Calculated properties

When Cs2HgPb in I-42m is calculated with r²SCAN+rVV10, the theoretical energy band gap is 0.00 eV.
We ran r²SCAN on LuZrNi2H6 in Amm2 and found that its formation energy is -0.51 eV/atom.
We ran r²SCAN on Fe<sub>3</sub>Sb<sub>2</sub> (iron antimonide) in No. 187 and found that its theoretical energy band gap is 0.00 eV.
We ran r²SCAN on defect chalcopyrite In<sub>2</sub>HgTe<sub>4</sub> (temperature: 300, carriers: electrons, doping: 19) and found that its AMSET electron mobility along the second-best axis at 300 K is 542 cm² V⁻¹ s⁻¹, its polar optical phonon (POP) fraction of intrinsic electron scattering at 300 K is 97 %, its 1/τ<sub>POP</sub> (electrons, pure crystal, 300 K) is 30.8 per ps, its μ<sub>e</sub> (n = 10¹⁹ cm⁻³, 300 K, AMSET) is 581 cm² V⁻¹ s⁻¹, its n-type electrical conductivity from AMSET at a carrier density of 10¹⁹ cm⁻³ and T = 300 K is 931 S/cm and its electron deformation potential is 3.8 eV.
We ran r²SCAN+rVV10 on As<sub>4</sub>Te<sub>3</sub> in No. 166 and found that its formation energy is 0.11 eV/atom.
When YTa<sub>4</sub>C<sub>5</sub> (yttrium tantalum carbide) in No. 87 is calculated with r²SCAN, the magnetic moment is 0.00 μB/atom.
Experimentally, RhBi3 (Pnma) has a band gap of 0 eV (NiB3 type, orthorhombic, a metal, no gap). When intermetallic RhBi<sub>3</sub> in No. 62 is calculated with r²SCAN, the theoretical energy band gap is 0.00 eV.
When N<sub>5</sub>S<sub>5</sub>Cl in No. 15 is calculated with r²SCAN+D4, the formation energy is 0.45 eV/atom.
We ran PBE on Cs₄MgBiP in #160 and found that its density ρ is 3.51 g cm⁻³ and its cohesive energy E<sub>c</sub> is 1.83 eV/atom.
When La2Ni11Sn6 in R-3m is calculated with r²SCAN, the theoretical energy band gap is 0.00 eV.
We ran r²SCAN on Mo<sub>2</sub>Ni<sub>3</sub>P (molybdenum nickel phosphide) in No. 194 and found that its maximum atomic magnetic moment μ<sub>max</sub> is 0.39 μ_B, its J<sub>s</sub> is 0.20 T, its magnitude of the spin polarization at the Fermi level is 35 % and its FM stabilisation energy against the most favourable competing order is 1.2 meV per magnetic atom.
We ran r²SCAN+U+rVV10 on CoI2 in Pnnm and found that its maximum atomic magnetic moment μ<sub>max</sub> is 2.60 μ_B, its J<sub>s</sub> is 0.00 T and its FM stabilisation energy against the most favourable competing order is -41 meV per magnetic atom.
When MgZn<sub>2</sub>Be<sub>2</sub>Se<sub>5</sub> (magnesium zinc beryllium selenide) in No. 5 is calculated with r²SCANh, the magnetic moment is 0.00 μB/atom.
We ran r²SCAN+D4 on IrBiOS<sub>2</sub> in No. 62 and found that its formation energy is -0.69 eV/atom.
We ran PBE on CsTaS<sub>3</sub> (cesium tantalum sulfide) in No. 186 and found that its formation energy is -1.17 eV/atom.
When KCoCl<sub>4</sub> (potassium cobalt chloride) in No. 22 is calculated with r²SCAN+U, the density ρ is 1.45 g cm⁻³ and the energy above the convex hull of competing phases is 141 meV atom⁻¹.
When Fe<sub>2</sub>IrSi (iron iridium silicide) in No. 129 is calculated with r²SCAN, the maximum atomic magnetic moment μ<sub>max</sub> is 2.94 μ_B, the J<sub>s</sub> is 1.24 T, the magnitude of the spin polarization at the Fermi level is 20 % and the FM stabilisation energy against the most favourable competing order is 57 meV per magnetic atom.
When Hf<sub>3</sub>Ta<sub>2</sub>N<sub>4</sub> (hafnium tantalum nitride) in No. 166 (spin-paired calculation) is calculated with r²SCAN, the mean atomic volume is 12.2 Å³ per atom.
We ran r²SCAN on Eu2PI in R-3m and found that its modulus of rigidity (G) is 23.3 GPa and its modulus of elasticity in tension is 56 GPa.
Experiment gives Ga2S3 (Cc) a volume of 21.34 Å³/atom (294 K, diffraction). When monoclinic Ga<sub>2</sub>S<sub>3</sub> in No. 9 is calculated with r²SCAN+rVV10, the mean atomic volume is 21.5 Å³ per atom.
We ran r²SCAN+D4 on GeSbI in No. 156 and found that its magnetic moment is 0.00 μB/atom.
We ran r²SCANh on Sr<sub>2</sub>Lu<sub>2</sub>O<sub>5</sub> (strontium lutetium oxide) in No. 63 and found that its formation energy is -3.44 eV/atom.
We ran r²SCAN+rVV10 on Mg<sub>8</sub>O<sub>9</sub>H<sub>2</sub> in No. 166 and found that its magnetic moment is 0.00 μB/atom.
When FeCo2Ni2Al3 in Fmmm is calculated with r²SCAN, the formation energy is -0.50 eV/atom.